Computed values

compound; symmetry; system; lab value; theory; remark; result
C4Ta3W; P2/m, #10; -; -; DFT (PBE); -; "electronic density of states near the Fermi level (within about 0.4 eV) 0.346 states/eV per atom; configurational energy relative to the ordered C2/m structure containing 46% unlike pairs 3.160 meV per atom"
Cd2SSe; P3m1; at 1 GPa; -; GW (G0W0 from PBEsol); -; calculated lowest direct band-gap energy E_dir 1.428 eV
ordered Sn0.5Ge0.5O; P4/nmm, #129; -; -; r2SCAN+rVV10; without LO-TO splitting; maximum zone-center phonon frequency (no LO-TO splitting) 556 1/cm
MoSSe; Cm, #8; -; MoSSe (Janus 1H monolayer, P3m1): optical gap 1.75 eV (monolayer, 77 K, photoluminescence); PBE+D3(BJ); -; calculated bandgap energy 0.69 eV
rock-salt BaS; Fm-3m; -1% uniaxial strain along [110]; unstrained BaS (Fm-3m): highest zone-centre phonon 150 cm⁻¹ (infrared reflection TO mode); DFT (PBEsol); without LO-TO splitting; maximum zone-center phonon frequency (no LO-TO splitting) 151 1/cm
NNi4; P-43m, #215; biaxially strained by +1% in the (001) plane; -; DFT (PBEsol); -; atomic volume 10.3 Å³ per atom
Ni3PdSi2; P-3m1, #164; -; -; DFT (PBEsol); -; electronic density of states near the Fermi level (within about 0.2 eV) 0.563 states/eV per atom
O4SSn; -; sheet, in-plane εxx = εyy = +1%; -; DFT (PBEsol); -; conduction band minimum below the vacuum level 3.53 eV
ordered NaTa0.5Nb0.5O3; P4mm, #99; -; -; DFT (PBE); doubtful; me* 0.43 m_e
ordered Al1.5Ga0.5O3; R-3, #148; R-3 configuration, 29% heteroatomic pairs; -; MACE-MPA-0 (machine-learned potential); -; atomic volume 9.0 Å³ per atom
SiPBr; Ima2; on the lattice of SiPI; -; hybrid DFT (HSE06); -; calculated lowest direct band-gap energy E_dir 2.130 eV
TaTe8W; P422, #89; -0.5% strain applied along the [001] axis; -; DFT (PBE); -; "electronic density of states near the Fermi level (within about 0.2 eV) 0.384 states/eV per atom; E_strained − E_unstrained 0.290 meV per atom; applied uniaxial stress (σ > 0 for tension) -0.454 GPa"
GeNbO6Ta; P4_2nm, #102; -; -; DFT (LDA); -; hole effective mass (harmonic mean over directions) 1.003 m_e
C3Hf2Pb3Sn2; R3m, #160; at 6 GPa; -; PET-OMAD-S (machine-learned potential); -; atomic volume 19.6 Å³ per atom
AgCl6InRb2 double perovskite; -; -1.5% biaxial (001) strain at constant perpendicular cell length; -; DFT (PBEsol); -; "E_strained − E_unstrained 3.529 meV per atom; ⟨σ∥⟩ (tension positive) -1.307 GPa"
SSeW; R3m, #160; -; -; PBE+D3(BJ); -; "density 8.821 g/cm³; mean nearest-neighbour (NN) spacing 2.451 Å; lattice constant a 3.219 Å; lattice parameter c 18.56 Å; ⟨d⟩ from the W site to its 6 NNs 2.471 Å"
IrCo2Ga3; P4/mmm; at 3 GPa; -; DFT (PBEsol); -; "electronic density of states near the Fermi level (within about 0.2 eV) 0.424 states/eV per atom; spin polarization P close to the Fermi level 21.94 %; highest spin moment of any atom 0.303 Bohr magnetons"
MgCd4ZnS6; P3m1; -; -; DFT (PBEsol); -; "lowest zone-centre optic mode frequency (negative when imaginary) 26.22 1/cm; ε∞ (isotropic average) 5.797; zero-frequency electronic refractive index (directional average) 2.408"
Al4AsP3; P-43m; -; -; PBE0; -; calculated bandgap energy 2.68 eV
MoRu3; Pm-3m, #221; -; -; DFT (PBE); -; "single-crystal elastic constant C44 219.0 GPa; polycrystalline Poisson's ratio ν (Hill average) 0.275; speed of sound (longitudinal, polycrystalline) 6.684 km/s; polycrystalline shear wave velocity 3.725 km/s; ΘD (elastic) 508.5 K"
RbSbF6; R-3; -; -; DFT (r2SCAN); -; "lowest zone-centre optic mode frequency (negative when imaginary) 77.06 1/cm; ε∞ (isotropic average) 2.011; zero-frequency electronic refractive index (directional average) 1.418; extraordinary minus ordinary refractive index 0.012"
Ag3Ir3Mo2W4; Pm, #6; -3% biaxial (001) strain at constant perpendicular cell length; -; DFT (PBEsol); -; "electronic density of states near the Fermi level (within about 0.4 eV) 0.585 states/eV per atom; E_strained − E_unstrained 63.77 meV per atom; ⟨σ∥⟩ (tension positive) -24.03 GPa"
γ-Ni; -; -; a = 3.52 Å, density 8.85 g/cm³ (99.5% pure); DFT (PBEsol); -; "lattice constant a 3.464 Å; density 9.382 g/cm³; mean nearest-neighbour (NN) spacing 2.449 Å; shortest distance between nickel and a neighbouring atom 2.449 Å"
ordered PbZr0.5Ti0.5O3; Amm2, #38; -2% strain applied along the [010] axis; -; DFT (PBE); -; "lattice constant a 3.996 Å; unit cell dimension b 7.868 Å; lattice parameter c 9.302 Å; density 7.375 g/cm³; mean nearest-neighbour (NN) spacing 2.032 Å; shortest Pb–neighbor distance in the first coordination shell 2.455 Å"
Ta6WGe7; C2/m; -; -; SCAN; -; electronic density of states near the Fermi level (within about 0.4 eV) 0.530 states/eV per atom
δ′-NNb; -; -; -; RPBE; -; "electronic density of states near the Fermi level (within about 0.2 eV) 0.208 states/eV per atom; average Fermi velocity 4.392 10⁵ m/s; E − EWZ -323.1 meV per atom"
tetragonal GeO2; -; +1.6% strain applied along the [100] axis; unstrained GeO2 (rutile, P42/mnm): band gap 4.6 eV; GW (G0W0 from PBEsol); -; calculated bandgap energy 3.63 eV
NaPt4Sb2; R-3m; -; -; DFT (PBE); -; ΔEf -0.28 eV atom⁻¹
Cu4Nb5Si4; I4/m, #87; -; volume 14.38 Å³/atom (diffraction); MACE-MPA-0 (machine-learned potential); -; atomic volume 14.4 Å³ per atom
α-BiB3O6; C2; +0.75% biaxial strain in the (100) plane; unstrained BiB3O6 (C2): band gap 4.55 eV (single crystal); hybrid DFT (HSE06); -; calculated bandgap energy 5.29 eV
CdZnO2; R3m; -; -; DFT (PBEsol); -; atomic volume 13.8 Å³ per atom
CdCl2; Fm-3m, #225; -; -; PET-OMAD-S+D3(BJ) (machine-learned potential); -; energy difference ΔE with respect to the R-3m phase 183.3 meV per atom